Calculations on a sheet of WMoSe4 in Pmmn (1 layer) with PET-OMAD-S+D3(BJ) (machine-learned potential) yield a cleavage energy of 0.90 J/m2.

Calculations on C14 YMg2 in No. 194 with PBEsol yield a density of states within about 0.4 eV of the Fermi level of 1.103 states/eV per atom.

Calculations on the BiNaF4(11-20) surface in No. 166 (6.2 Å slab) with PBEsol+D3(BJ) yield an electron affinity of 2.66 eV.

Calculations on a substitutional Pt impurity at the Ru site in Al4CuRu in No. 129 (site fraction 1/4) with AM05 (remark: doubtful: it includes the strain energy of another functional's geometry) yield a substitution energy of -1.77 eV.

With HSE06, we obtain for the (110) surface of GeSe2 in I-42d (8.5 Å film) a theoretical smallest direct gap of 2.439 eV. When bulk GeSe2 (P21/c) is measured, the band gap is 2.74 eV (at an unstated temperature).

Calculations on SnTi2ZrTe8 in No. 10 with LDA yield a density of states within about 0.4 eV of the Fermi level of 0.524 states/eV per atom.

With SCAN, we obtain for a substitutional Cd impurity at the Al site in rhombohedral AlF3 (site fraction 1/8) a net spin moment of the cell of 1 μB and a largest spin moment on one atom of 0.188 μB.

With r2SCAN, we obtain for IrRuO4 in No. 65 (biaxially strained by -1.5% in the (100) plane (tetragonal {110})) a density of states within about 0.4 eV of the Fermi level of 0.449 states/eV per atom.

With SCAN, we obtain for ordered ScAuSn0.25Ge0.75 in No. 215 a mean electron effective mass of 0.64 m_e.

Calculations on the LaSiGeTaO8(100) surface in No. 119 (3.5 Å slab) with PBE yield an electron affinity of 4.69 eV.

Calculations on the Ti6CN5(100) surface in No. 12 (13.6 Å slab) with PBE yield a density of states within about 0.2 eV of the Fermi level of 0.411 states/eV per atom.

Calculations on the ZnPbO2(010) surface in No. 11 (5.5 Å slab) with r2SCAN (remark: doubtful: the reference from which the result counts may be unsound) yield a surface energy of 0.46 J/m2.

Calculations on a substitutional Ge impurity at the Al site in AlTlF4 in No. 140 (site fraction 1/4) with LDA yield a net spin moment of the cell of 1 μB and a largest spin moment on one atom of 0.292 μB.

With MACE-MPA-0 (machine-learned potential), we obtain for ordered Al0.25Ga0.75P0.125As0.875 in No. 8 a bulk modulus of 72 GPa.

Calculations on the IrRe3(100) surface in No. 139 (5.8 Å slab) with PBEsol yield a work function of 5.08 eV.

With PBEsol, we obtain for spinel Fe2ZnO4 in No. 227 (remark: not the ground state) a spin polarisation near the Fermi level of -5.57 %.

With PBEsol, we obtain for the ordered W0.5Mo0.5Si2(100) surface in No. 12 (11.7 Å slab) a work function of 4.52 eV.

With PBE, we obtain for the ordered Sn0.5Si0.5O2(010) surface in No. 65 (16.1 Å slab) an electron affinity of 5.45 eV.

Calculations on ZnGeHf2O6 in No. 146 with MACE-MPA-0 (machine-learned potential) yield a highest zone-centre vibration of the computed cell of 759.2 cm⁻¹.

Calculations on the Pb4GeSeTe4(11-20) surface in No. 160 (4.4 Å slab) with PET-OMat-S (machine-learned potential) yield a surface energy of 0.14 J/m2.

Calculations on hcp Fe with LDA yield a volume of 9.6 Å³/atom. In experiments on Fe (Im-3m), the volume is 11.64 Å³/atom (10 K, diffraction).

Calculations on a two-dimensional crystal of ordered AlTe0.5Se0.25S0.25 with GLLB-SC yield a theoretical band gap of 2.45 eV.

With r2SCAN, we obtain for the (110) surface of PdNiZn2 in Pmmm (8.6 Å film) (remark: doubtful: it includes the strain energy of another functional's geometry) a surface energy of 1.50 J/m2.

Calculations on a two-dimensional crystal of Sn2ZrSe5S with WC yield an electron affinity of 5.64 eV.

Calculations on a substitutional P impurity at the O site in Ag2CaGeO4 in No. 121 (site fraction 1/16) with PBEsol yield a theoretical gap between filled and empty levels of 0.000 eV.

Calculations on ordered Mg0.25Zn0.5Cd0.25O in No. 6 with PBEsol+U yield a mean electron effective mass of 0.20 m_e.

With PBEsol, we obtain for a substitutional Cu impurity at the Co site in CoNiO2 in No. 166 (site fraction 1/7) a lattice constant a of 2.800 Å, a lattice constant c of 16.71 Å, a mean distance from the doped site to its 6 nearest neighbours of 1.973 Å and a change in volume per atom of 1.562 %.

Calculations on the CdZn2S3(100) surface in No. 36 (5.9 Å slab) with Stillinger-Weber (force field) yield a surface energy of 1.13 J/m2.

Calculations on MoSeTe in No. 11 with LDA yield a density of states within about 0.4 eV of the Fermi level of 0.364 states/eV per atom.

With PBEsol, we obtain for the (100) surface of Sr2Ca2SiGe in Pmn21 (7.4 Å film) an ionization energy of 3.04 eV.

With LDA, we obtain for the VTiSi4(010) surface in No. 38 (5.1 Å slab) a surface energy of 2.27 J/m2.

With PBE, we obtain for the face-centered cubic Cd(001) surface (11.3 Å slab) (remark: doubtful) a density of states within about 0.2 eV of the Fermi level of 0.444 states/eV per atom.